Crystal  Symmetry  System  Functional  Remark  Highest optical phonon frequency at Γ [1/cm]  experiment
Se2Ti  #60  -2.4% biaxial strain parallel to (001), zero out-of-plane strain  GFN1-xTB (tight binding)  doubtful: it relaxed to a cell whose proportions differ from the given one's by over 8%; without LO-TO splitting  282  -
NbSe  P-6m2  -  r2SCAN  without LO-TO splitting  266  -
AlAuSr2  #160  -  r2SCAN  without LO-TO splitting  258  -
TaIrPtNi  I-4m2  -  PET-OMat-S (machine-learned potential)  without LO-TO splitting  195  -
CsF6Os  #148  ε_[1-100] = -3%, uniaxial  PET-OMat-S (machine-learned potential)  without LO-TO splitting  630  -
Mo4NbTi  #216  -  SevenNet-0 (machine-learned potential)  without LO-TO splitting  263  -
CaCdNi2  #166  keeping the BaNi2Cd lattice  HSE06  without LO-TO splitting  209  -
β-cristobalite O2Si  #122  +4.5% shear, axes [110] and [001]  HSE06  without LO-TO splitting  1162  unstrained O2Si (P42/mnm): highest zone-centre phonon 966.2 cm⁻¹ (Raman)
LaO4P  #88  keeping the LaAsO4 lattice  r²SCAN+D3(BJ)-ATM  without LO-TO splitting  954  unstrained LaO4P (P21/c): highest zone-centre phonon 1092 cm⁻¹ (powder, 295 K, infrared absorption)
InAlSn2  P4/mmm  -  r2SCAN  without LO-TO splitting  191  -
Be2BiLi2P  #99  -  PET-OMat-S (machine-learned potential)  without LO-TO splitting  485  -
OY4  #221  -  PBEsol  without LO-TO splitting  273  -
AlGa2Ge  #123  -  WC  without LO-TO splitting  208  -
4H-Ge  -  ε_[11-20] = -2.4%, uniaxial  HSE06  without LO-TO splitting  309  unstrained Ge (diamond, Fd-3m): highest zone-centre phonon 300.7 cm⁻¹ (single crystal, 298 K, Raman scattering)
La3OSn  #221  +1.6% biaxial strain parallel to (001), zero out-of-plane strain  SevenNet-0 (machine-learned potential)  without LO-TO splitting  153  -
ordered In0.4Ga0.2Al0.4P  #119  +0.75% shear, axes [110] and [001]  PBEsol  without LO-TO splitting  434  -
AuBa2  #139  -  HSE06  without LO-TO splitting  98  -
Pb4S4SeZn  #160  -  PBEsol  without LO-TO splitting  242  -
Ti3Sn  Pm-3m  +1.6% biaxial strain in the (001) plane  BEEF-vdW  without LO-TO splitting  257  -
InLiS2  #160  -  PET-OMat-S (machine-learned potential)  without LO-TO splitting  389  InLiS2 (Pna21): highest zone-centre phonon 400 cm⁻¹ (at room temperature, by infrared reflectivity, on a single crystal)
AsB2P  #115  external pressure of 16 GPa  r2SCAN  without LO-TO splitting  840  -
AuHf3Pt2  #123  -  PET-OMat-S (machine-learned potential)  without LO-TO splitting  135  -
BaRuF6  R-3m  -  optPBE-vdW  without LO-TO splitting  581  -
BaF6Ge  #225  -  r2SCAN  without LO-TO splitting  647  -